Lattice constant c: theory against experiment

Er2Co7B3 (P6/mmm): calculated: GGA-PBE 12.75 Å | expt.: 12.843 Å (298 K); 12.87 Å (298 K)
ZrPt8 (I4/mmm): calculated: r²SCAN 3.971 Å | expt.: 3.955 Å (polycrystal, X-ray diffraction at room temperature)
MnO (R-3m): calculated: GGA-PBEsol 7.284 Å; GGA-PBE 7.443 Å; r²SCAN 7.499 Å | expt.: 7.592 Å (2 K, neutron powder diffraction); 7.591 Å (rhombohedrally distorted rock salt, powder, neutron total scattering)
SrRh6As4 (P-6m2): calculated: r²SCAN 3.831 Å | expt.: 3.823 Å (diffraction)
LaPd2P2 (I4/mmm): calculated: GGA-PBEsol 9.889 Å; GGA-PBE 9.998 Å | expt.: 9.857 Å (ThCr2Si2 type, X-ray powder diffraction); 9.89 Å (powder XRD)
La5Sn3Cl (P63/mcm): calculated: r²SCAN 6.954 Å | expt.: 6.89 Å (diffraction)
NdVO4 (I41/amd): calculated: GGA-PBE 6.459 Å; LDA 6.34 Å; HSE 6.415 Å | expt.: 6.436 Å (powder); 6.436 Å (zircon, powder XRD Rietveld); 6.42 Å (ZrSiO4 type)
SrMo6S8 (R-3): calculated: r²SCAN 11.61 Å | expt.: 11.539 Å (diffraction); 11.565 Å (diffraction); 11.47 Å (rhombohedral, hexagonal axes)
Sb16Te3 (R-3m): calculated: PBE+D3(BJ) 106.6 Å | expt.: 108.702 Å (powder, 90 K, diffraction)
Ba2SmCu3O6 (P4/mmm): calculated: GGA-PBEsol 11.86 Å | expt.: 11.822 Å (tetragonal, oxygen-deficient); 11.829 Å (tetragonal, after reduction and catalytic use, oxygen content estimated from cell, X-ray diffraction)
TbIr2Ge2 (P4/nmm): calculated: GGA-PBEsol 10.06 Å | expt.: 10.222 Å
GdRu3B2 (P6/mmm): calculated: GGA-PBEsol 2.991 Å | expt.: 3.024 Å (diffraction)